Computed values

Q: What does r2SCAN meta-GGA give for NpZn3P3 (space group P63/mmc)?
A: The sizes of spin moments (with spin-orbit coupling, Np) is 3.45 μB and the net spin moment (with spin-orbit coupling) is 3.87 μB per formula unit.

Task: estimate the r2SCAN meta-GGA result for FePt5Cu2 (space group I4/mmm).
Answer: states at Fermi level with spin-orbit coupling 0.56 per eV per atom and cohesive energy with spin-orbit coupling 4.98 eV/atom

Task: estimate the r2SCAN meta-GGA result for La2Au6Al3 (space group R-3c).
Answer: calculated band gap with spin-orbit coupling 0.00 eV

Task: estimate the r2SCAN meta-GGA result for La4AgZn3 (space group P4/mmm).
Answer: log moment slope with log volume 2.40 and hydrostatic bulk modulus 50.3 GPa

Q: What does r2SCAN meta-GGA give for CaLa2Ru (space group R-3m)?
A: The quadrupole coupling size (La) is 7.34 MHz, the highest NQR line (La) is 1.57 MHz, the field gradient Vzz (Ru) is -1.80 ×10²¹ V/m², the field gradient's asymmetry (Ru) is 0.00, the quadrupole coupling size (Ru) is 20.1 MHz and the highest NQR line (Ru) is 6.02 MHz.

Q: What does r2SCAN meta-GGA give for Na4Al3Si3O12I (space group P-43n)?
A: The electron density of states mass is 0.46 m_e, the effective density of conduction states at 300 K is 7.8e+18 per cm³, the distance to the next conduction band is 1.64 eV, the hole density of states mass is 43 m_e, the effective density of valence states at 300 K is 7e+21 per cm³ and the distance to the next valence band is 0.00 eV.

Task: estimate the r²SCAN shifted to the HSE06 gap result for Ca3(BH4)3(BO3) (space group Cmc21).
Answer: refractive index at 589 nm (along a) 1.69, refractive index at 589 nm (along b) 1.67 and refractive index at 589 nm (along c) 1.68

Q: What does r2SCAN meta-GGA give for BaCuF6 (space group P-1)?
A: The elastic constant (C45) is 7.0 GPa, the elastic constant (C46) is 4.1 GPa and the elastic constant (C56) is 9.9 GPa.

Task: estimate the r²SCAN+rVV10 result for C11H17ClO2 (space group P-1).
Answer: electrons per atom (filled shells, Cl 3p) 5.1 and band centre from the valence band top (filled shells, Cl 3p) -3.01 eV

Task: estimate the r2SCAN meta-GGA result for Ni7SbAs2 (space group I4/mmm).
Answer: formation energy -0.18 eV/atom

Q: What does r2SCAN meta-GGA give for BaPdAg2Ga4 (space group R-3m)?
A: The electrons per atom (filled shells, Ga 4s) is 1.3, the band centre from the Fermi level (filled shells, Ga 4s) is -6.22 eV, the electrons per atom (filled shells, Ga 4p) is 2.3 and the band centre from the Fermi level (filled shells, Ga 4p) is -3.21 eV.

Q: What does r2SCAN meta-GGA give for FeNi2 (space group I4/mmm)?
A: The magnetic moment is 1.41 μB/atom.
As measured, FeNi2 (alloy, Fm-3m) has a saturation moment per atom of 1.444 μB (2 K, SQUID).

Q: What does r²SCAN shifted to the HSE06 gap give for YRhO3 (space group C2/c)?
A: The refractive index at 589 nm (at 12° from c) is 2.81, the refractive index at 589 nm (along b) is 2.86 and the refractive index at 589 nm (at 32° from a) is 2.90.

Task: estimate the r2SCAN meta-GGA result for Li4RaP2 (space group R-3m).
Answer: electron effective mass 0.43 m_e

Q: What does r2SCAN meta-GGA give for La2NiIn10 (space group I4/mmm)?
A: The electrons per atom (filled shells, In 5s) is 1.0, the band centre from the Fermi level (filled shells, In 5s) is -6.23 eV, the electrons per atom (filled shells, In 5p) is 2.1 and the band centre from the Fermi level (filled shells, In 5p) is -3.45 eV.

Task: estimate the r²SCAN+rVV10 result for Hg2In2ZrCl6 (space group C2/m).
Answer: calculated least direct gap 1.20 eV and calculated band gap with spin-orbit coupling 1.14 eV

Task: estimate the r2SCAN meta-GGA result for YNi2Rh3 (space group P6/mmm).
Answer: field gradient Vzz (Y) 4.53 ×10²¹ V/m², field gradient's asymmetry (Y) 0.00, field gradient Vzz (Ni) 1.84 ×10²¹ V/m², field gradient's asymmetry (Ni) 0.00, quadrupole coupling size (Ni) 7.22 MHz and highest NQR line (Ni) 3.61 MHz

Q: What does r2SCAN meta-GGA give for calcium selenate (CaSeO4) (space group P21/c)?
A: The electrons per atom (filled shells, Se 4p) is 1.4, the band centre from the valence band top (filled shells, Se 4p) is -5.08 eV, the electrons per atom (filled shells, O 2p) is 5.0 and the band centre from the valence band top (filled shells, O 2p) is -1.93 eV.

Q: What does r²SCAN+rVV10 give for C15H8ClN2O3Re (space group C2/m)?
A: The mean Bader charge (N) is -1.34 e, the mean Bader charge (H) is 0.11 e, the mean Bader charge (Re) is 1.56 e, the mean Bader charge (C) is 0.31 e, the mean Bader charge (O) is -1.22 e and the mean Bader charge (Cl) is -0.68 e.

Task: estimate the r2SCAN meta-GGA result for Ba2PdGe6 (space group P-3m1).
Answer: reflectance (450 nm) 47 %, reflectance (550 nm) 50 %, reflectance (633 nm) 51 % and reflectance (650 nm) 52 %

Task: estimate the r2SCAN meta-GGA result for U2Co3Ge (space group P63/mmc).
Answer: quadrupole coupling size (Ge) 7.70 MHz and highest NQR line (Ge) 1.28 MHz

Task: estimate the r2SCAN meta-GGA result for SrZnIn4 (space group Cmcm).
Answer: reflectance (450 nm) 72 %, reflectance (550 nm) 73 %, reflectance (633 nm) 75 % and reflectance (650 nm) 75 %

Q: What does r2SCAN meta-GGA give for HfAsTe (space group Immm)?
A: The bulk modulus is 85 GPa.

Q: What does r2SCAN meta-GGA give for La2Ni4Al5 (space group Fmmm)?
A: The quadrupole coupling size (Ni) is 4.54 MHz and the highest NQR line (Ni) is 2.27 MHz.